DFT results

compound & symmetry & system & method & remark & result & measured \\
\hline
cubic Cs$_{2}$AgYBr$_{6}$ & Fm$\bar{3}$m & - & MACE-MPA-0 (machine-learned potential) & without LO-TO splitting & highest zone-center phonon frequency 175 cm-1 & - \\
In2Al2S5O & C2 & - & PBEsol & - & lattice constant a 10.73 Å; lattice constant b 6.114 Å; lattice constant c 6.413 Å; density 4.303 g/cm³; mean distance to the nearest neighbour 2.249 Å; β of the conventional cell 122.5 ° & - \\
cubic lanthanum oxyfluoride (LaOF) & F$\bar{4}$3m & - & LDA (VWN) & doubtful: it includes the strain energy of another functional's geometry & energy relative to the P4/nmm structure 40.92 meV/atom & - \\
tetragonal ordered Na$_{3}$OBr$_{0.5}$I$_{0.5}$ & P4/mmm & - & PBE+D4 & - & mean electron effective mass 0.29 m_e & - \\
FeB-type hafnium monosilicide & Pnma & +0.5% uniaxial strain along [100] & SevenNet-0 (machine-learned potential) & - & volume 17.2 Å³/atom & unstrained HfSi (Pnma): volume 16.97 Å³/atom (diffraction) \\
monoclinic TiTaAl$_{2}$ & C2/m & -1.5% uniaxial strain along [010] & PBEsol & - & density of states within about 0.4 eV of the Fermi level 0.635 states/eV per atom & - \\
trigonal GeSi$_{2}$ & P$\bar{3}$m1 & +3.6% biaxial strain in the (0001) plane & r2SCAN & without LO-TO splitting & highest zone-center phonon frequency 488 cm-1 & - \\
cubic ThGd & Pm$\bar{3}$m & - & LDA+SOC & not the ground state & density of states within about 0.2 eV of the Fermi level 2.266 states/eV per atom; mean Fermi velocity 2.470 10⁵ m/s; largest spin moment on one atom 6.846 μB & - \\
trigonal Ti$_{2}$V$_{3}$MoN$_{6}$ & P3m1 & - & MACE-MPA-0 (machine-learned potential) & - & formation energy -1.13 eV/atom & - \\
monoclinic Li$_{4}$Nb$_{3}$Mn$_{3}$Te$_{2}$O$_{16}$ & Cm & -2.4% uniaxial strain along [010] & r2SCAN & not the ground state & volume 12.2 Å³/atom & - \\
MoAsF & R3m & +1.5% uniaxial strain along [1-100] & LDA & doubtful & mean electron effective mass 0.91 m_e & - \\
In3PAs2 & P3m1 & -2% uniaxial strain along [0001] & PBE & - & lowest optical phonon at the zone centre (negative if imaginary) 35.85 cm⁻¹ & - \\
orthorhombic ZrSi$_{3}$C$_{4}$ & Pmm2 & - & PET-OMat-S (machine-learned potential) & doubtful: it includes the strain energy of another functional's geometry & formation energy 0.57 eV/atom & - \\
tetragonal PrAlO$_{2}$S & P4/mmm & - & PET-OMat-S (machine-learned potential) & - & shear modulus (Hill average) 75.39 GPa; Young's modulus (Hill average) 191.7 GPa; elastic constant C11 230.4 GPa; elastic constant C12 171.1 GPa; elastic constant C13 53.10 GPa; elastic constant C33 255.2 GPa & - \\
monoclinic PtNi$_{6}$ & C2/m & no spin & r2SCAN & doubtful: it includes the strain energy of another functional's geometry & energy relative to the ferromagnetic start 111.9 meV per Ni atom & - \\
trigonal GaAl$_{2}$B$_{3}$N$_{6}$ & P3m1 & - & AM05 & - & calculated band gap 3.50 eV & - \\
K2Se3 & Cmc21 & -1% biaxial strain in the (010) plane & LDA & - & lattice constant a 7.302 Å; lattice constant b 10.29 Å; lattice constant c 7.198 Å; density 3.870 g/cm³; mean distance to the nearest neighbour 2.739 Å; shortest distance from K to its first shell of neighbours 3.202 Å & K2Se3 (Cmc21): a = 7.692, b = 10.408, c = 7.717 Å (diffraction, on the paper's own axes); unstrained K2Se3 (Cmc21): density 3.31 g/cm³ (directly measured, not X-ray density) \\
GaN5O14 & I-4 & +4.5% biaxial strain in the (001) plane & HSE06@PBE & - & calculated smallest direct gap 3.766 eV & - \\
CrNbTe$_{4}$ & - & two-dimensional crystal & HSE03 & - & net magnetic moment 0.47 μB/atom & - \\
trigonal lanthanum yttrium oxide (LaYO$_{3}$) & P3m1 & +1.5% uniaxial strain along [0001], other dimensions held & SCAN & - & hole mass (harmonic mean over directions) 1.201 m_e; energy relative to the unstrained cell 1.301 meV/atom; uniaxial stress, positive in tension 2.282 GPa & - \\
MgCd4Se5 & I-4m2 & - & PBEsol & - & lattice constant a 4.294 Å; lattice constant c 30.16 Å; density 5.189 g/cm³; mean distance to the nearest neighbour 2.617 Å & - \\
monoclinic ordered Ti$_{0.5}$Hf$_{0.5}$GeSi & C2 & - & PBEsol & - & mean distance from the Hf site to its 14 nearest neighbours 2.927 Å & - \\
monoclinic ordered Ta$_{1.5}$Nb$_{0.5}$O$_{5}$ & Cm & +1.5% biaxial strain in the (100) plane, other dimensions held & PBEsol & doubtful & hole mass (harmonic mean over directions) 2.202 m_e & - \\
orthorhombic AgNa$_{4}$Cl$_{5}$ & Immm & -3% biaxial strain in the (001) plane & CHGNet 0.3.0 (machine-learned potential) & - & energy relative to the unstrained cell 3.679 meV/atom; mean in-plane stress, positive in tension -0.907 GPa & - \\
cubic CuIn$_{4}$GaS$_{8}$ & F$\bar{4}$3m & +1% biaxial strain in the (111) plane & PET-OMAD-S (machine-learned potential) & - & volume 21.1 Å³/atom & - \\
monoclinic NiAgIn$_{2}$ & P2/m & - & MACE-MPA-0 (machine-learned potential) & - & bulk modulus 73 GPa & - \\
cubic Ir-Bi compound IrBi3 & Im-3 & - & PET-OMat-S (machine-learned potential) & - & volume 29.6 Å³/atom & - \\
hexagonal close-packed zirconium & - & - & PBEsol & without LO-TO splitting & highest zone-center phonon frequency 162 cm-1 & - \\
cubic potassium niobate & - & +2% biaxial strain in the (001) plane, other dimensions held & MACE-MPA-0 (machine-learned potential) & - & energy relative to the unstrained cell 12.73 meV/atom; mean in-plane stress, positive in tension 7.269 GPa & - \\
Pd & Fm-3m & - & rev-vdW-DF2 & - & elastic constant C44 72.78 GPa; Poisson's ratio (Hill average) 0.376; longitudinal speed of sound in a polycrystal 4.613 km/s; transverse speed of sound in a polycrystal 2.057 km/s; elastic Debye temperature 279.3 K & C44 71.2 GPa (single crystal), Poisson's ratio 0.39 (296 K, annealed), longitudinal speed of sound 4540 m/s (fcc, 293 K), transverse speed of sound 1900 m/s (fcc), Debye temperature 270 K (resistivity, high-temperature value, from about a third of theta to theta) \\
orthorhombic titanium orthosilicate (TiSiO$_{4}$) & Cmmm & +0.5% biaxial strain in the (010) plane & PET-MAD-S 1.6 (machine-learned potential) & - & lowest optical phonon at the zone centre (negative if imaginary) 80.98 cm⁻¹ & - \\
trigonal Cd$_{2}$HgSe$_{3}$ & P3m1 & - & r2SCANh & - & calculated smallest direct gap 0.849 eV & - \\